[r2SCAN+rVV10] spinel cadmium aluminum selenide: calculated band-gap energy = 2.09 eV [experiment: CdAl2Se4 (I-4): band gap = 3.08 eV (13 K, optical energy gap)]
[r2SCAN+rVV10] dilithium oxalate (P21/c): calculated band-gap energy = 3.73 eV
[HSE06 hybrid DFT] KBaCeBiO6 (F-43m): calculated band-gap energy = 3.47 eV
[HSE06 hybrid DFT] CuTeI (P41): calculated band-gap energy = 1.41 eV [experiment: CuTeI (I41/amd): optical gap = 1.4 eV (single crystal, 298 K, spectral reflectance)]
[HSE06 hybrid DFT] Rb2TlLuF6 (P21/c): calculated band-gap energy = 6.42 eV
[an optimally tuned hybrid with spin-orbit coupling] rubidium fluoroborate (I41/amd): calculated band-gap energy = 14.23 eV
[r2SCAN meta-GGA] UAuAl (Pnma): calculated band-gap energy = 0.00 eV
[HSE06 hybrid DFT] strontium carbonate (P212121): calculated band-gap energy = 6.86 eV
[HSE06 hybrid DFT] ReSiO4 (Cmcm): calculated band-gap energy = 2.10 eV
[HSE06 hybrid DFT] Li3AuO3 (P42/mnm): calculated band-gap energy = 3.61 eV
[an optimally tuned hybrid with spin-orbit coupling] NaAsTe2 (Cc): calculated band-gap energy = 1.24 eV
[r2SCAN meta-GGA] Hg2CoPd3Se6 (P-3m1): calculated band-gap energy = 0.00 eV